Computed values

When silver aluminum oxide in P63/mmc, No. 194 is calculated with HSE06, the volume is 11.0 Å³/atom. Experiment gives it a volume of 11.09 Å³/atom (diffraction).
We ran PBEsol on Rb2SnCl4 in C2/m (remark: doubtful) and found that its electron effective mass is 0.77 m_e.
We ran r2SCAN+rVV10 on C5H8S3 in C2/c and found that its volume is 11.6 Å³/atom.
When FeMgCl6 in R-3, No. 148 ((10-10)-layered antiferromagnetic order) is calculated with PBEsol, the density is 3.032 g/cm³ and the mean distance to the nearest neighbour is 2.265 Å.
When scheelite calcium tungsten oxide (uniaxial strain ∥ [001]: +1.5%) is calculated with PBEsol, the calculated band gap is 4.05 eV.
We ran r2SCAN+D3(BJ) on Mo10B4AsP in I422, No. 97 (uniaxial ε_[100] = +2%, ε⊥ = 0) and found that its density of states within about 0.4 eV of the Fermi level is 0.646 states/eV per atom, its energy relative to the unstrained cell is 7.213 meV/atom and its uniaxial stress, positive in tension is 8.952 GPa.
When Pb3Sc6Cd2Mg in C2/m, No. 12 is calculated with HSE06, the volume is 22.9 Å³/atom.
When TiMo4Al in C2/m (-0.75% uniaxial strain along [001]) is calculated with r2SCAN, the lattice constant a is 9.843 Å, the lattice constant b is 3.178 Å, the lattice constant c is 6.270 Å, the density is 8.150 g/cm³, the mean distance to the nearest neighbour is 2.652 Å and the shortest distance from Mo to its first shell of neighbours is 2.611 Å.